Simulation summary

Formula, Space group, System, Functional, Remark, Calculated band gap [eV], expt.
thortveitite-type indium disilicate, -, -, HSEsol, -, 4.37, -
Sb2SeTe2, -, "two-dimensional (2D) nanosheet, +3% uniaxial strain along a shortest lattice vector", HSE06@PBE, -, 0.83, -
Hf2Ti5IrSi8, "Pm, No. 6", +3.6% biaxial strain in the (010) plane, r2SCAN+SOC, -, 0.00, -
CuPt-ordered InGaP2, R3m, -, LDA, -, 0.74, "band gap = 1.85 eV (CuPt-ordered, 298 K, ordered alloy, smallest gap observed)"
KMgBi, "P4/nmm, No. 129", -, GGA-PBEsol, -, 0.46, "band gap = 0.02 eV (single crystal, 5.2 K, scanning tunnelling spectroscopy)"
ordered WSe1.5Te0.5, "P3m1, No. 156", "+1% biaxial strain in the (0001) plane, other dimensions held", optB88-vdW, -, 0.64, -
SrSnO2, "P4mm, No. 99", -, HSE06@PBE, -, 1.60, -
Pb2HfTiO6, "P4mm, No. 99", -, HSE, -, 2.96, -
Na5LiSe6, "Amm2, No. 38", -, LDA, doubtful, 0.00, -
hexagonal La2O2S, P-3m1, +2.4% biaxial strain in the (10-10) plane, GGA-PBEsol, -, 2.78, -
BaSrTi2O6 (BST50), "P4/mmm, No. 123", P4/mmm order with 33% unlike pairs, GGA-PBE, -, 1.75, "Ba0.5Sr0.5TiO3 (alloy, Pm-3m): optical gap = 3.2 eV (film, spin-coated at 8000 rpm on Si, annealed at 850 C, Tauc plot from reflectance)"
InGa2AlAs4, "Cm, No. 8", -, TPSS, -, 0.39, -
β-germanium nitride, "P6_3/m, No. 176", +3% uniaxial strain along [0001], MS2, -, 2.03, -
GaAl2As3, "I-4m2, No. 119", -, GGA-PBEsol, -, 1.22, -
Ga2AlBN4, "Cm, No. 8", at 1.5 GPa, HSE, -, 3.08, -
VCr3Si4, "R3, No. 146", +1.6% biaxial strain in the (0001) plane, PW91, -, 0.00, -